{"formula": "chalcopyrite AgAlS2", "case": "+2% uniaxial strain along [001], other dimensions held", "observed": "AgAlS2 (I-42d): band gap = 3.19 eV (the energy of the direct band-edge exciton, at 300 K, by thermoreflectance spectroscopy, on a single crystal)", "xc": "DD-PBE0", "theoretical band gap [eV]": 3.34}
{"formula": "tetragonal TaNb2Si2 (tantalum niobium silicide)", "sg": "P4/mbm", "xc": "DFT (r2SCAN)", "formation energy per atom [eV per atom]": -0.69}